First-principles data

* NdNi2Ge2 in I4/mmm: r2SCAN meta-GGA volume 17 Å³/atom
* AgGaSe<sub>2</sub> (AGSe) in P-4m2, No. 115: HSE06+D3 volume 24 Å³/atom [experiment: AgGaSe2 (I-42d): volume = 24.26 Å³/atom (diffraction)]
* LuSiB in P-6m2: DFT (PBEsol) volume 14 Å³/atom
* ZnNiGeO<sub>4</sub> in Pnma, No. 62: HSE06 hybrid DFT volume 11 Å³/atom
* Ba<sub>5</sub>CdTa<sub>36</sub>O<sub>96</sub> in C2, No. 5: r2SCAN meta-GGA volume 13 Å³/atom
* KCu2Se2 in I4/mmm: r²SCAN+rVV10 volume 21 Å³/atom [experiment: KCu2Se2 (Fmmm): volume = 21.91 Å³/atom (diffraction)]
* LaZn<sub>11</sub> in I4<sub>1</sub>/amd, No. 141: r2SCAN meta-GGA volume 16 Å³/atom
* Cu<sub>4</sub>Ag in P4/nmm, No. 129: r2SCAN meta-GGA volume 13 Å³/atom
* ZnGa<sub>2</sub>GeN<sub>4</sub> in I-42m, No. 121: HSE06+D3 volume 11 Å³/atom
* LaMg<sub>6</sub>Ag<sub>4</sub> in P-6m2, No. 187: r2SCAN meta-GGA volume 22 Å³/atom
* hexagonal Mo$_3$RbS$_3$ in P6$_3$/m, #176: DFT (PBEsol) volume 22 Å³/atom
* TlPt<sub>2</sub>Se<sub>3</sub> in P-3m1, No. 164: r²SCAN+rVV10 volume 23 Å³/atom